Crystal & Symmetry & Case & expt. & Method & Volume [Å³/atom] \\
\hline
ZnPtF$_6$ & R$\bar{3}$ & +1% [11$\bar{2}$0] uniaxial strain & unstrained ZnPtF6 (R-3): volume = 12.37 Å³/atom (diffraction) & WC & 12 \\
SiGe & Imm2 & - & - & SevenNet-0 (machine-learned potential) & 22 \\
CoNi$_2$Cu & P2/m & - & - & PBEsol & 11 \\
In$_2$GaAlSb$_4$ & Cm & ε$_{biax}$ = +4.5% in the (001) plane & - & PBE & 35 \\
TaAs & P63/mmc & - & - & WC & 17 \\
Nb$_5$N$_6$ & P6$_3$/mcm & ε$_{biax}$ = -0.8% in the (10$\bar{1}$0) plane & unstrained Nb5N6 (P63/mcm): volume = 11.02 Å³/atom (diffraction) & PBE & 11 \\
RbCdCl$_3$ & P6$_3$mc & - & RbCdCl3 (Pnma): volume = 26.90 Å³/atom (diffraction) & r2SCAN & 29 \\
Ga$_4$AlAs$_5$ & I$\bar{4}$ & ε$_{biax}$ = -2.4% in the (001) plane & - & GFN1-xTB (tight binding) & 23 \\